Calculated properties

In₃P₂Sb in P2, neutral indium interstitial (Inᵢ), 24-atom cell, from the pure elements / PET-OMat-S (machine-learned potential) / defect formation energy: 2.00 eV
marcasite-type FeSe₂ / DFT (r2SCAN) (remark: doubtful) / volume: 16.4 Å³ per atom; vs measured: volume = 16.48 Å³/atom (50 K, diffraction)
(100) Ni₃Fe surface in Pmmn, 4.1 Å film / DFT (PBE) / surface formation energy: 1.98 J m⁻²
(110) chalcopyrite-type ZnSnP₂ surface, 7.9 Å film / MACE-MPA-0 (machine-learned potential) / surface formation energy: 0.67 J m⁻²
BaSrHfTiO₆ in Pmmm / PBEsol+U (remark: doubtful: it includes the strain energy of another functional's geometry) / enthalpy of mixing ΔH_mix from the P4/mmm end members BaSrTi₂O₆ and BaSrHf₂O₆: 6.591 meV/atom
Ga₂InN₃ in R3, phosphorus-for-nitrogen substitution (PN) (site 1 of 4), 1 in 12 / HSE06@PBE / calculated widest band gap in the vicinity of the Fermi level: 1.797 eV / calculated occupied-unoccupied gap: 1.797 eV
Na₆AsPS₈ in P-4, neutral vacant sodium site (VNa) (site 3 of 4), 32-atom cell, from the pure elements / PBEsol+D3(BJ) (remark: doubtful: it includes the strain energy of another functional's geometry) / defect formation energy: 3.31 eV
CdZrSb₂ in P3m1, neutral vacant zirconium site (VZr), 36-atom cell, from the pure elements / PET-OMat-S+D3(BJ) (machine-learned potential) / defect formation energy: 1.70 eV
CdSnO3 in R32 / DFT (PBEsol) / lattice parameter along the a axis: 5.567 Å / lattice parameter c: 14.39 Å
SnHfGeSiO₈ in Pm / DFT (PBEsol) / εs: 15.9
Fe₂PtPd in Pmmm / PET-OMat-S (machine-learned potential) / volume: 13.1 Å³ per atom
SnSSe in Cm, isolated sheet, 2 layers / rev-vdW-DF2 (remark: doubtful) / E_vac − E_VBM: 6.31 eV
LaMnAs, (100) thin film, about 8 Å thick (on the ordered crystal's own axes) / DFT (PBEsol) / net magnetization: 0.53 Bohr magnetons per atom
Al₆PAs₂Sb₃ in P3m1 / DFT (PBEsol) / lattice parameter along the a axis: 4.158 Å / lattice parameter c: 20.42 Å
ZrN in Immm / DFT (PBE) / DOS near EF (about ±0.4 eV): 0.327 states/eV per atom
PdIr₃Co₁₂ in P-6m2 / DFT (r2SCAN) (remark: doubtful: it includes the strain energy of another functional's geometry) / enthalpy of mixing ΔH_mix from the P-6m2 end members IrCo₃ and PdCo₃: 17.85 meV/atom
ferroelectric LiNbO3 in R3c, neutral Li vacancy, 40-atom cell, from the pure elements / MACE-MPA-0 (machine-learned potential) / defect formation energy: 4.47 eV
Zn6S5Se in P3m1, As substituting for S (site 1 of 5), 20% As / DFT (PBEsol) / calculated widest band gap in the vicinity of the Fermi level: 0.265 eV / calculated occupied-unoccupied gap: 0.000 eV
GeSi₂N₄ in Pm, neutral vacant nitrogen site (VN) (site 6 of 8), 28-atom cell / DFT (LDA) (remark: doubtful) / total magnetization of the cell: 0.058 μ_B / largest on-site spin moment: 0.028 μ_B
(001) Ag₂Ni₃Sn₂ surface in C2/m, 14.9 Å film / DFT (PBEsol) / surface formation energy: 1.23 J m⁻²
Li₂AuCd in Fm-3m, neutral antisite cadmium on the gold sublattice (CdAu), 32-atom cell / PBE+D3(BJ) / DOS near EF (about ±0.4 eV): 0.272 states/eV per atom
(010) TaW₃Mo surface in Fmm2, 6.7 Å film / EAM (force field) / surface formation energy: 2.37 J m⁻²
LaB₅C in P4mm, neutral vacant lanthanum site (VLa), 56-atom cell / DFT (PBEsol) / DOS near EF (about ±0.4 eV): 0.192 states/eV per atom
CoPt₂NiSi₄ in Pm, aluminum-for-nickel substitution (AlNi), 1 in 4 / MACE-MPA-0 (machine-learned potential) / substitutional energy: 1.60 eV